Calculated properties

formula	space group	case	functional	remark	result	experiment
B2C2MnNi3	P-6m2, hexagonal	-	LDA	doubtful	largest atomic spin magnetic moment 0.288 μB	-
Te2V	-	two-dimensional (2D) nanosheet	LDA	-	largest atomic spin magnetic moment 0.659 μB	-
NaSrNiF6	P-31c	-	PBE+U	-	largest atomic spin magnetic moment 2.340 μB	-
CrF2O2Sn	C2/c, monoclinic	-	PBE+U	-	largest atomic spin magnetic moment 2.910 μB	-
CdMn2O5Si	P4/nmm, tetragonal	-	r2SCAN	-	largest atomic spin magnetic moment 4.580 μB	-
CSTl2V	P-6m2, hexagonal	FM ordering	PW91	doubtful	largest atomic spin magnetic moment 1.009 μB	-
O3PbRu	Pm-3m, cubic	at 5 GPa	HSE06	-	largest atomic spin magnetic moment 1.098 μB	-
TlNiAsO4	C2/c	-	r2SCAN	-	largest atomic spin magnetic moment 1.680 μB	-
BaEuHfO6Ti	F-43m, cubic	in the EuSrHfTiO6 lattice	LAK	-	largest atomic spin magnetic moment 6.449 μB	-
BaFe2HfO6	R3, rhombohedral	-	PBE	-	largest atomic spin magnetic moment 3.738 μB	-
VSnS4	P3m1	+1% biaxial strain in the (0001) plane, other dimensions held	PBE+D3(BJ)	-	largest atomic spin magnetic moment 1.126 μB; energy difference ΔE with respect to the unstrained lattice 1.813 meV/atom; mean in-plane stress σ_∥ (positive = tensile) 1.587 GPa	-
Ag2MnCr3O8	R3m	-	PBE+U	-	largest atomic spin magnetic moment 4.550 μB	-
clinopyroxene CaFeO6Si2	-	FM ordering	HSE06	-	largest atomic spin magnetic moment 3.692 μB	-
Mn2PdPt	Pmmm, orthorhombic	-	PBE	-	largest atomic spin magnetic moment 3.753 μB	Mn2PdPt (L1_0 (CuAu-I type), Pt/Pd disordered, P4/mmm): ordered moment 4.093 μB (for Mn, 296 K, neutron powder diffraction)
Hf2O8TiV	Pmmm, orthorhombic	in the TiHf2NbO8 lattice	r2SCAN	-	largest atomic spin magnetic moment 1.033 μB	-
Fe3O6W	P-1, triclinic	-	r2SCAN	-	largest atomic spin magnetic moment 3.650 μB	-
BaSrMn2O6	P-6m2	-	LDA	not the ground state	largest atomic spin magnetic moment 2.349 μB	-
FeI2	-	two-dimensional (2D) nanosheet	HSE06	-	largest atomic spin magnetic moment 3.610 μB	-
NaNi2SbO4	P4/nmm	-	PBE+U	-	largest atomic spin magnetic moment 1.780 μB	-
Bi2Ni2O7Sr	C2, monoclinic	-	r2SCAN	-	largest atomic spin magnetic moment 1.860 μB	-
EuCo9Si2	I41/amd	-	PBE+U	-	largest atomic spin magnetic moment 6.670 μB	-
O6TeV2	P42/mnm, tetragonal	-	PBE+U	-	largest atomic spin magnetic moment 1.830 μB	-
CrLiO4Si	Pnma, orthorhombic	-	PBE+U	-	largest atomic spin magnetic moment 2.950 μB	-
MnNiP2S6	C2, monoclinic	ε_biax = -2.4% in the (001) plane	vdW-DF-C09	-	largest atomic spin magnetic moment 4.149 μB	-